- HfZr4S3Se7 (P3m1), +2% uniaxial strain along [11-20]: r²SCAN+D3(BJ) atomic volume 25 Å3/atom
- cubic SrTiO3 (Pm-3m): PBEsol atomic volume 12 Å3/atom; vs measured: volume = 11.91 Å³/atom (diffraction)
- 3R-niobium diselenide (No. 160), +1% biaxial strain in the (0001) plane: GFN1-xTB (tight binding) (remark: doubtful: it relaxed to a cell whose proportions differ from the given one's by over 8%) atomic volume 18 Å3/atom; vs measured: unstrained NbSe2 (R3m): volume = 21.62 Å³/atom (diffraction)
- PbZn3Se4 (No. 160): LDA atomic volume 25 Å3/atom
- TiCo2Al2 (No. 139), at 2 GPa: r2SCAN (remark: doubtful) atomic volume 13 Å3/atom
- BSF (No. 156): PET-MAD-S 1.6+D3(BJ) (machine-learned potential) atomic volume 14 Å3/atom
- VW (No. 227): r²SCAN+SOC atomic volume 15 Å3/atom
- antifluorite lithium telluride, -1% biaxial strain in the (001) plane: SevenNet-0 (machine-learned potential) atomic volume 23 Å3/atom; vs measured: unstrained Li2Te (Fm-3m): volume = 22.93 Å³/atom (diffraction)